Q: What does DFT-PBE give for Ti₂NbTa₂C₅ in R3m (-0.5% biaxial strain parallel to (10-10))?
A: The out-of-plane strain normal to (10-10) is 0.279 %.

Task: estimate the DFT-PBE result for Pb₃SnTe₄ in P4/mmm.
Answer: theoretical Eg 0.43 eV

Q: What does DFT-PBEsol give for Hf₂Mo₃C₅ in R-3m (+2% biaxial strain parallel to (0001))?
A: The out-of-plane strain normal to (0001) is -2.455 %.

Task: estimate the DFT-r2SCAN result for HfZr₃Se₈ in C2/m (+1.2% uniaxial deformation along [100]).
Answer: a-axis length 16.46 Å, unit-cell edge length b 3.848 Å, c lattice constant 12.20 Å, ρ_calc 5.710 g/cm^3, average nearest-neighbour interatomic distance 2.681 Å and shortest center-to-vertex distance in the Zr coordination polyhedron 2.671 Å

Q: What does DFT (LDA) give for AgCu₂In in F-43m?
A: The mean density of states in a window of roughly ±0.2 eV centred on EF is 0.259 states/eV per atom and the Fermi-surface average of vF is 13.06 10⁵ m/s.

Task: estimate the optB88-vdW result for SrFe₂HfO₆ in R3 (+1% biaxial strain parallel to (0001)).
Answer: net magnetization 0.00 μB per atom

Task: estimate the DFT-PBEsol result for SnZnO₂ in R3m.
Answer: V/N 14.8 A^3/atom

Q: What does EAM (force field) give for CrB-type ZrNi (P = 5 GPa) (remark: doubtful: it relaxed to a cell whose proportions differ from the given one's by over 8%)?
A: The V/N is 15.3 A^3/atom.
In the lab, ZrNi (Cmcm) at ambient pressure shows a volume of 16.65 Å³/atom (diffraction).

Q: What does DFT-PBE give for TiGeSi in Fdd2 (+1.6% biaxial strain in the (001) plane)?
A: The V/N is 15.7 A^3/atom.

Task: estimate the DFT (LDA) result for Fe₂SSe in P4mm (remark: doubtful).
Answer: mean density of states in a window of roughly ±0.2 eV centred on EF 0.613 states/eV per atom and Fermi-surface average of vF 2.877 10⁵ m/s

Q: What does DFT-PBEsol give for Zn₂GeSiN₄ in Pc?
A: The directionally averaged hole effective mass (harmonic mean) is 0.682 m_0.

Q: What does DFT-PBE give for GaInO₃ in R3c (+1.5% biaxial strain parallel to (0001))?
A: The a-axis length is 5.410 Å, the c lattice constant is 13.88 Å, the ρ_calc is 6.585 g/cm^3, the average nearest-neighbour interatomic distance is 2.015 Å, the shortest center-to-vertex distance in the Ga coordination polyhedron is 1.978 Å and the maximum first-shell Ga–neighbour separation r_max is 2.168 Å.

Task: estimate the DFT-PBEsol result for MgGeSi2P4 in I-4.
Answer: mean density of states in a window of roughly ±0.2 eV centred on EF 0.221 states/eV per atom

Task: estimate the DFT-PBEsol result for MnFePtCo in Pmmm (+1% biaxial strain parallel to (100)).
Answer: maximum first-shell Mn–neighbour separation r_max 2.612 Å

Q: What does rVV10 give for CrNbS₄ in P-6m2 (-2.4% biaxial strain parallel to (0001)) (remark: doubtful)?
A: The a-axis length is 3.163 Å, the c lattice constant is 12.25 Å, the ρ_calc is 4.271 g/cm^3, the average nearest-neighbour interatomic distance is 2.398 Å, the shortest center-to-vertex distance in the S coordination polyhedron is 2.335 Å and the maximum first-shell S–neighbour separation r_max is 2.461 Å.

Q: What does MACE-MPA-0 (machine-learned potential) give for MgCdZn₂Se₄ in Cm (remark: without LO-TO splitting)?
A: The highest optical phonon frequency at Γ is 267 cm-1.

Task: estimate the DFT-PBEsol result for Fe3Co3Si2 in R3m (-1.5% biaxial strain in the (0001) plane).
Answer: net magnetization 1.30 μB per atom
In the lab, unstrained Fe1.5Co1.5Si (alloy, Fm-3m) shows a saturation moment per atom of 1.405 μB (1.8 K, SQUID magnetometry).

Task: estimate the DFT-PBE result for Co₂Ni₂SnGe in P3m1 (P = 5 GPa).
Answer: theoretical Eg 0.00 eV

Task: estimate the DFT-r2SCAN result for MgZn₂SeTe₂ in Cm.
Answer: V/N 28.1 A^3/atom

Q: What does PET-OMat-S (machine-learned potential) give for SnSiC₂ in P6₃mc?
A: The C44 is 93.30 GPa.

Q: What does DFT (LDA) give for Al₅InN₄As₂ in Cm?
A: The mean density of states in a window of roughly ±0.4 eV centred on EF is 0.042 states/eV per atom.

Q: What does DFT-PBEsol give for B1 TiO (remark: doubtful)?
A: The mean density of states in a window of roughly ±0.2 eV centred on EF is 0.603 states/eV per atom.

Task: estimate the SevenNet-l3i5 (machine-learned potential) result for alpha′-Ag₃In in Pm-3m (+1.5% biaxial strain parallel to (110)) (remark: without LO-TO splitting).
Answer: highest optical phonon frequency at Γ 128 cm-1

Q: What does HSE06@PBE give for HfGe in F-43m?
A: The theoretical Eg is 0.62 eV.
Experiment gives HfGe (Pnma) a band gap of 0 eV (metallic, no gap).

Q: What does vdW-DF-cx give for Sc₂LuAlO₆ in P-6m2?
A: The effective mass of electrons is 0.58 m_0.

Q: What does DFT-PBEsol give for hexagonal diamond Si in P6₃/mmc (+3% biaxial strain parallel to (0001))?
A: The V/N is 21.0 A^3/atom.
When unstrained Si (Fd-3m) is measured, the volume is 20.02 Å³/atom (diffraction).

Q: What does PBEsol+D3(BJ) give for β-SiBr₄ (P = 1 GPa)?
A: The directionally averaged hole effective mass (harmonic mean) is 3.025 m_0.

Q: What does DFT-PBEsol give for YAlN2 in P4/mmm (on the lattice of YScN2) (remark: without LO-TO splitting)?
A: The highest optical phonon frequency at Γ is 540 cm-1.

Task: estimate the DFT-r2SCAN result for Ta₃Ga in Cmmm.
Answer: ρ_calc 14.66 g/cm^3, average nearest-neighbour interatomic distance 2.775 Å, a-axis length 3.485 Å, unit-cell edge length b 4.451 Å, c lattice constant 8.947 Å and Ta-site bond length averaged over the 14 nearest neighbours 3.032 Å

Task: estimate the PET-MAD-S 1.6 (machine-learned potential) result for KBBF (KBe₂BO₃F₂).
Answer: V/N 11.7 A^3/atom
In the lab, KBe2BO3F2 (R32) shows a volume of 11.78 Å³/atom (diffraction).

Task: estimate the vdW-DF-C09 result for wurtzite SiGe.
Answer: V/N 21.8 A^3/atom

Q: What does PET-OMat-S (machine-learned potential) give for WSi₂ in P6/mmm?
A: The V/N is 14.1 A^3/atom.
As measured, WSi2 (I4/mmm) has a volume of 13.48 Å³/atom (diffraction).